DFT results

copper zinc tin selenide (Cu$_2$ZnSnSe$_4$) (I$\bar{4}$2m) | PBEsol | atomic volume 23 Å3/atom [observed: volume 22.93 Å³/atom (diffraction)]
Cd$_5$SeTe$_4$ (R3m), (0001)-plane biaxial strain: -1.6% | MACE-MPA-0 (machine-learned potential) | total energy per atom referenced to zero strain 3.727 meV/atom | half-trace of the in-plane stress tensor (compression negative) -1.073 GPa
copper monobromide (CuBr) (F$\bar{4}$3m), with the lattice vectors of CuCl | PBE | bulk modulus B$_0$ 93 GPa [observed: unstrained CuBr (zincblende, F-43m): bulk modulus 39 GPa]
CaC2-type barium dioxide, +3.6% [001]/[100] shear strain | PBEsol+D3(BJ) | harmonic mean of the directional hole effective masses 3.128 m_0
CaSc$_2$Sn$_2$ (P4mm) | r2SCAN | electron effective mass 0.54 m_0
AlBN$_2$ (P$\bar{6}$m2), at p = 1.5 GPa | r2SCAN | calculated band gap 2.7 eV
AsNa$_6$PSe$_8$ (P$\bar{4}$), (001)-plane biaxial strain: -0.75% | PBE | total energy per atom referenced to zero strain 0.435 meV/atom | half-trace of the in-plane stress tensor (compression negative) -0.267 GPa
IrSi (P213) | WC | calculated band gap 0.0 eV
AsGaInP (P3m1) | PBE | atomic volume 25 Å3/atom
As$_4$CaMgZn$_4$ (P2/m), +0.75% [100]/[010] shear strain | PBEsol | total energy per atom referenced to zero strain 0.077 meV/atom | tangential stress 0.169 GPa
AlCoIr$_2$ (P3m1) | LDA (VWN) | D(E) averaged from about 0.2 eV below to about 0.2 eV above E$_F$ 1.126 states/eV per atom | average band velocity magnitude at E$_F$ 2.700 10⁵ m/s | spin polarization near the Fermi level -2.29 % | largest atomic spin magnetic moment 0.874 μB
copper(I) orthovanadate (Cu$_3$VO$_4$) (I$\bar{4}$2m) | PBEsol (remark: doubtful: the gap is so narrow that the bands may be crossed or inverted) | calculated direct gap E$_g$,dir 0.231 eV [observed: optical gap 1.17 eV (roughly, at an unstated temperature, by diffuse reflectance, on a powder)]